Calculated properties

Task: estimate the mBJ result for AgGaSeS (I212121).
Answer: calculated VBM–CBM gap 1.76 eV
Measurements on AgGaSeS (alloy, I-42d) find a band gap of 2.33 eV (nanostructure, UV-vis absorption edge extrapolation).

Task: estimate the PBEsol result for ordered Hf0.5Ti0.5N (No. 123) (remark: doubtful: it includes the strain energy of another functional's geometry).
Answer: formation energy per atom -1.91 eV atom⁻¹

Task: estimate the PET-OMAD-S (machine-learned potential) result for a (110)-oriented surface of Nowotny–Juza ZnLiN (d_slab = 10.3 Å).
Answer: surface energy σ 1.12 J/m2

Task: estimate the HSE06@PBE result for a sheet of 3R-MoSe2 (No. 160) (1L) (remark: doubtful: the step to a band edge, which was taken from another method's bands, may not hold here).
Answer: E_vac − E_VBM 5.47 eV